With LDA, we obtain for YAl3O6 [R3] an atomic volume of 9.3 Å^3/atom.
Calculations on Li₆CoAs₂ [P6̄2m] with PET-OMat-S (machine-learned potential) yield an atomic volume of 14.8 Å^3/atom.
With PBE, we obtain for CuAlO2 [R3m] an atomic volume of 11.5 Å^3/atom. As measured, CuAlO2 (R-3m) has a volume of 10.04 Å³/atom (diffraction).
Calculations on Ba2PtAuAs2 [P-6m2] (+1.5% biaxial strain in the (11-20) plane) with PBE yield an atomic volume of 27.8 Å^3/atom.
With PBE, we obtain for Sc₂In₃AlN₆ [Cm] (-1.2% biaxial strain in the (001) plane) an atomic volume of 11.7 Å^3/atom.
Calculations on lanthanum copper oxyselenide [P4/nmm] with AM05 yield an atomic volume of 17.6 Å^3/atom. In experiments on it, the volume is 18.19 Å³/atom (diffraction).
Calculations on chalcopyrite copper aluminum disulfide (+1% uniaxial strain along [001]) with PBE yield an atomic volume of 18.9 Å^3/atom. Experimentally, unstrained CuAlS2 (I-42d) has a volume of 18.57 Å³/atom (diffraction).
With PET-MAD-S 1.6 (machine-learned potential), we obtain for Li₅TaO₅ [C2/m] an atomic volume of 9.7 Å^3/atom.
Calculations on rock-salt ZrC [Fm-3m] with PBEsol yield an atomic volume of 12.7 Å^3/atom. Measurements on it find a volume of 12.98 Å³/atom (298 K, diffraction).
Calculations on CaNi₂SnO₆ [Amm2] with PBE+U yield an atomic volume of 11.1 Å^3/atom.
Calculations on SnTiO₃ [Amm2] with r2SCAN yield an atomic volume of 12.7 Å^3/atom.
With LAK, we obtain for palladium (at 10 GPa) an atomic volume of 15.3 Å^3/atom. In experiments on Pd (Fm-3m) at ambient pressure, the volume is 14.71 Å³/atom (diffraction).
With SevenNet-l3i5 (machine-learned potential), we obtain for Ba3Nb2SnO9 [P4/mmm] (at 4 GPa) an atomic volume of 14.2 Å^3/atom.
With SevenNet-l3i5+D3(BJ) (machine-learned potential), we obtain for Ga₄Se₃S [P3m1] an atomic volume of 23.7 Å^3/atom.
Calculations on Ca₂SnZrO₆ [Fm3̄m] with PBE yield an atomic volume of 13.8 Å^3/atom.
Calculations on Ta₃Hf₂N₅ [Amm2] with MACE-MPA-0 (machine-learned potential) yield an atomic volume of 11.2 Å^3/atom.
With GFN1-xTB (tight binding), we obtain for W₃MoS₇Se [P3m1] (remark: doubtful: it relaxed to a cell whose proportions differ from the given one's by over 8%) an atomic volume of 17.3 Å^3/atom.
With r2SCAN, we obtain for HfSn₂GeO₈ [Pmmm] (-0.8% biaxial strain in the (100) plane) an atomic volume of 11.4 Å^3/atom.
Calculations on nickel (+2.4% biaxial strain in the (111) plane) with EAM (force field) yield an atomic volume of 11.3 Å^3/atom. Experiment gives unstrained Ni (Fm-3m) a volume of 10.94 Å³/atom (293 K, diffraction).
Calculations on Si₄Ge₃Sn [Pm] (+1.5% biaxial strain in the (100) plane) with PET-MAD-S 1.6 (machine-learned potential) yield an atomic volume of 23.3 Å^3/atom.
Calculations on HfSnS₄ [P3̄m1] (-1.6% uniaxial strain along [11-20]) with PET-OMAD-S+D3(BJ) (machine-learned potential) yield an atomic volume of 20.5 Å^3/atom.
Calculations on KLiTa₂O₆ [C2] (+2% biaxial strain in the (010) plane) with PBEsol yield an atomic volume of 14.1 Å^3/atom.
Calculations on fluorite IrO2 [Fm-3m] with PBE yield an atomic volume of 10.2 Å^3/atom. In the lab, IrO2 (P42/mnm) shows a volume of 10.68 Å³/atom (diffraction).
With PET-OMat-S (machine-learned potential), we obtain for Co₃NiSi₈ [C2/m] (+1.5% biaxial strain in the (100) plane) an atomic volume of 13.1 Å^3/atom.
With PBE, we obtain for PdAgSn2Al2 [P-6m2] an atomic volume of 20.9 Å^3/atom.
Calculations on TlAuSnF₆ [P3m1] with PBE yield an atomic volume of 17.5 Å^3/atom.
Calculations on MgZr₂TiBi₂ [Immm] (-1% biaxial strain in the (001) plane) with MACE-MPA-0 (machine-learned potential) (remark: doubtful: it relaxed to a cell whose proportions differ from the given one's by over 8%) yield an atomic volume of 22.5 Å^3/atom.
With GFN1-xTB (tight binding), we obtain for Si₂CGe [Cm] (-1.2% uniaxial strain along [100]) an atomic volume of 16.4 Å^3/atom.
With PET-MAD-S 1.6 (machine-learned potential), we obtain for LiPSe₂ [Cc] an atomic volume of 21.9 Å^3/atom.
Calculations on Mn2FePtNi12 [Pmmm] (+1% biaxial strain in the (010) plane) with PBEsol yield an atomic volume of 11.1 Å^3/atom.
With PBE, we obtain for AgAl [Cmmm] an atomic volume of 17.3 Å^3/atom. In experiments on AgAl (R-3m), the volume is 17.18 Å³/atom (diffraction).
Calculations on PbAl2ZrO6 [R32] with SevenNet-l3i5+D3(BJ) (machine-learned potential) yield an atomic volume of 10.5 Å^3/atom.